formula, space group, system, theory, remark, top zone-centre optical mode [cm⁻¹], measured
Ba₂InNi₂, R3̄m, -, PET-OMat-S (machine-learned potential), without LO-TO splitting, 206, -
GaAs (gallium arsenide), P4₂/mnm, +2.4% equibiaxial strain in (001), HSE, without LO-TO splitting, 273, unstrained GaAs (F-43m): highest zone-centre phonon = 268.2 cm⁻¹ (far-infrared ellipsometry)
CdHgTe₄Zn₂, P4̄2m, -, HSE, without LO-TO splitting, 167, -
Hf₂S₃Se₃Zr, P3m1, -, rVV10, without LO-TO splitting, 310, -
B₂NP, P4̄m2, pressure: 2 GPa, HSE, without LO-TO splitting, 961, -
NbRu₂Ta₂W, Cmmm, -, GGA-PBEsol, without LO-TO splitting, 241, -
delafossite silver indium oxide, R3̄m, [112̄0] axis strained uniaxially by -3%, GGA-PBEsol, without LO-TO splitting, 605, "unstrained AgInO2 (3-layer polytype, R-3m): highest zone-centre phonon = 614 cm⁻¹ (powder, Raman)"
GaAl3N3As, P3m1, -2.4% biaxial strain in the (0001) plane, HSE12s, without LO-TO splitting, 770, -
Cl₃InK, R3, "+1% biaxial strain in (0001), no Poisson relaxation", GGA-PBEsol, without LO-TO splitting, 246, -
AuCaSbSr, F4̄3m, [100] axis strained uniaxially by +1.5%, HSE, without LO-TO splitting, 152, -
quaternary Heusler CoCrFeGa, F4̄3m, -, GGA-PBEsol, doubtful; without LO-TO splitting, 295, -
ScRuRhGa, F-43m, -, r²SCAN, without LO-TO splitting, 246, -
BaF₂Sr, R3̄m, -, r²SCAN, without LO-TO splitting, 285, -
Ba₃La₄O₉, R32, -, r²SCAN, without LO-TO splitting, 593, -
Na2TlPSe4, I-42m, at 6 GPa, PET-OMat-S (machine-learned potential), without LO-TO splitting, 423, -
GaPO4, C2221, -, GGA-PBEsol, without LO-TO splitting, 1151, -
Zn3TeN4, I-42m, -, GGA-PBEsol, without LO-TO splitting, 658, -
Nb2ZnGa5, Cmmm, -, PET-MAD-S 1.6 (machine-learned potential), without LO-TO splitting, 262, -
Ni2In-type CoGeMn, -, +1.6% equibiaxial strain in (101̄0), HSE, without LO-TO splitting, 253, -
L12 Cu₃Fe, -, -, GGA-PBEsol, not the ground state; without LO-TO splitting, 254, -
AlGa3AsSb3, Pmm2, -, r²SCAN, without LO-TO splitting, 335, -
cubic barium fluoride, Fm3̄m, -1.6% equibiaxial strain in (110), PET-OMat-S (machine-learned potential), without LO-TO splitting, 248, "unstrained BaF2 (fluorite, Fm-3m): highest zone-centre phonon = 240.9 cm⁻¹ (single crystal, 300 K, Raman spectroscopy)"
Pt₅Rh, P4/mmm, -, GGA-PBEsol, without LO-TO splitting, 215, -
Al₂CdPd₉, P3̄m1, -, HSE, without LO-TO splitting, 231, -
Ti3WN2, Imm2, -, GGA-PBEsol, without LO-TO splitting, 682, -
As₃CuHf₂, P4̄m2, -, PET-OMat-S (machine-learned potential), without LO-TO splitting, 196, -
InLiS, Cmcm, -, r²SCAN, without LO-TO splitting, 289, -
cristobalite-type boron arsenate, -, -, PET-MAD-S 1.6 (machine-learned potential), without LO-TO splitting, 966, -
BC8 silicon, -, pressure: 4.5 GPa, r²SCAN, without LO-TO splitting, 488, "Si (diamond, Fd-3m) at ambient pressure: highest zone-centre phonon = 519.5 cm⁻¹ (Raman)"
AsNbRu, F4̄3m, -, GGA-PBEsol, without LO-TO splitting, 248, -
CoGeRe, P6₃/mmc, -, HSE, without LO-TO splitting, 271, -
S₃Sn₂TaTe₃, P3m1, -, rVV10, without LO-TO splitting, 314, -